Computed values

When wurtzite GaN (-0.75% biaxial strain in the (0001) plane) is calculated with HSE06@PBE, the computed electronic band gap is 3.25 eV. Experimentally, unstrained GaN (2H, P63mc) has a band gap of 3.4 eV.
When NbMoN2 [P63/mmc] is calculated with r2SCAN, the D(E) averaged from about 0.2 eV below to about 0.2 eV above EF is 0.274 states/eV per atom.
We ran PBEsol on cubic CuAg3I4 [P-43m] and found that its longitudinal sound velocity vl (polycrystalline) is 2.858 km/s, its transverse wave speed cT in a polycrystalline solid is 1.171 km/s and its Debye temperature derived from elastic moduli is 125.0 K.
When hexagonal NaNbS2 [P63/mmc] (-1.5% uniaxial strain along [0001]) is calculated with PBEsol, the electron effective mass is 0.56 m0.
When rock-salt MgSe [Fm-3m] is calculated with PBE, the computed electronic band gap is 1.91 eV. As measured, MgSe (zinc blende, F-43m) has a band gap of 4.05 eV (300 K).
We ran PBEsol on tetragonal ScInN2 [I-42d] and found that its cell parameter a is 4.900 Å, its lattice parameter c is 9.889 Å, its calculated density is 5.253 g/cm³ and its average nearest-neighbor distance is 2.110 Å.
When B2 MgAg [Pm-3m] is calculated with PBE+D3(BJ), the cell volume per atom is 17.4 Å3/atom. Experimentally, it has a volume of 17.64 Å³/atom (diffraction).
We ran r2SCAN+D3(BJ) on cubic KLi2Sb [Fm-3m] and found that its cell volume per atom is 22.5 Å3/atom.
We ran PBE on villiaumite (NaF) and found that its cell volume per atom is 13.0 Å3/atom. When it is measured, the volume is 12.49 Å³/atom (341 K, diffraction).
We ran r2SCAN on γ-ZrH (+1.5% shear strain between [001] and [100]) and found that its D(E) averaged from about 0.2 eV below to about 0.2 eV above EF is 0.440 states/eV per atom, its Fermi-surface average of vF is 3.441 10⁵ m/s, its orientationally averaged unscreened plasma frequency is 3.907 eV, its ρ × λ (directional average) is 14.13 10⁻¹⁶ Ω m², its strain energy is 0.578 meV/atom and its shear stress is 0.962 GPa.
When alpha-Zr [P63/mmc] (+1.2% uniaxial strain along [11-20]) is calculated with r2SCAN (remark: doubtful), the Fermi-surface average of vF is 3.417 10⁵ m/s.
When CaCu5-type LaCu5 [P6/mmm] is calculated with PBEsol, the D(E) averaged from about 0.2 eV below to about 0.2 eV above EF is 0.676 states/eV per atom, the Hill-averaged shear modulus GH is 35.11 GPa, the Hill-averaged Young's modulus is 95.39 GPa, the stiffness matrix element C11 is 156.5 GPa, the stiffness matrix element C12 is 83.45 GPa and the stiffness matrix element C13 is 91.16 GPa.
When xenotime-type ScAsO4 is calculated with PBE, the cell volume per atom is 12.0 Å3/atom.
When cubic PtCu2Al [Fm-3m] is calculated with PET-OMAD-S (machine-learned potential) (remark: without LO-TO splitting), the maximum zone-center phonon frequency (no LO-TO splitting) is 257 1/cm.
We ran PBEsol on BeTe [F-43m] (+2.4% biaxial strain in the (110) plane) and found that its cell volume per atom is 22.9 Å3/atom.
When trigonal GaBP2 [P3m1] is calculated with PBE+D3(BJ)+SOC (remark: doubtful: the gap is so narrow that the bands may be inverted), the mh* (harmonic average over directions) is 0.330 m0.
When hexagonal MoP (+4.5% biaxial strain in the (10-10) plane) is calculated with PET-OMat-S (machine-learned potential), the lowest optical phonon frequency at Γ (imaginary shown as negative) is 296.7 1/cm.
When rhombohedral CdZnTe2 [R3m] is calculated with PBEsol (remark: without LO-TO splitting), the maximum zone-center phonon frequency (no LO-TO splitting) is 176 1/cm.
When tetragonal BaCuSF [P4/nmm] is calculated with PET-OMAD-S (machine-learned potential), the Hill-averaged shear modulus GH is 30.93 GPa, the Hill-averaged Young's modulus is 79.91 GPa, the stiffness matrix element C11 is 112.3 GPa, the stiffness matrix element C12 is 31.36 GPa, the stiffness matrix element C13 is 47.52 GPa and the stiffness matrix element C33 is 98.19 GPa.
We ran rSCAN on tetragonal AuInBi [P4/nmm] (remark: doubtful) and found that its D(E) averaged from about 0.2 eV below to about 0.2 eV above EF is 0.392 states/eV per atom.
When wurtzite ZnS (-3% uniaxial strain along [0001]) is calculated with vdW-DF, the mh* (harmonic average over directions) is 0.397 m0, the strain energy is 5.437 meV/atom and the uniaxial normal stress (compression negative) is -2.924 GPa. Measurements on unstrained ZnS (P63mc) find a hole mass of 0.49 m_e (in the basal plane, top).
When cubic AgPb3 [Pm-3m] is calculated with TPSS, the D(E) averaged from about 0.4 eV below to about 0.4 eV above EF is 0.423 states/eV per atom and the highest Gamma-point phonon wavenumber of the calculated cell is 89.02 1/cm.
When hexagonal MoZr3N4 [P-6m2] is calculated with PBEsol, the cell volume per atom is 11.2 Å3/atom.
When tetragonal Zn2SeTe [P-4m2] is calculated with PBEsol+D3(BJ), the computed minimum direct energy gap is 1.290 eV. In experiments on ZnSe0.5Te0.5 (alloy, F-43m), the band gap is 2.12 eV.
We ran LDA on trigonal GaAl2P2Sb [P3m1] (+1% uniaxial strain along [0001]) and found that its strain energy is 0.939 meV/atom and its uniaxial normal stress (compression negative) is 1.353 GPa.
When KZnAs [P63/mmc] (+0.5% uniaxial strain along [0001]) is calculated with PBEsol, the cell volume per atom is 25.9 Å3/atom. Experimentally, unstrained KZnAs (P63/mmc) has a volume of 26.43 Å³/atom (diffraction).
We ran PBE0 on Hg2STe [P3m1] and found that its computed electronic band gap is 0.00 eV.
When cubic Mg8Pb3Ge [Pm-3m] is calculated with PBEsol, the formation energy per atom is -0.13 eV atom⁻¹.
When rocksalt SrS [Fm-3m] (-1% uniaxial strain along [001]) is calculated with GW (G0W0 from PBE), the computed electronic band gap is 3.83 eV. Measurements on unstrained SrS (Fm-3m) find a band gap of 4.1 eV (298 K).
We ran PBE on tetragonal TiIrCoAl [P4mm] and found that its D(E) averaged from about 0.2 eV below to about 0.2 eV above EF is 0.579 states/eV per atom, its Fermi-surface average of vF is 2.692 10⁵ m/s and its maximum spin magnetic moment on a single atom is 0.934 Bohr magnetons.
When trigonal HfWSi [P3m1] is calculated with PBEsol (remark: doubtful), the ab-plane electron-phonon resistivity at 300 K is 58.10 μΩ-cm, the phonon-limited resistivity along the c axis at 300 K is 116.6 μΩ-cm, the electron-phonon coupling constant λ is 0.712 and the electron mean free path at 300 K is 3.397 nm.
When tetragonal ScAlN2 [P-4m2] (+1.5% biaxial strain in the (100) plane) is calculated with PET-OMat-S (machine-learned potential), the strain energy is 5.614 meV/atom and the ⟨σ∥⟩ (tension positive) is 4.692 GPa.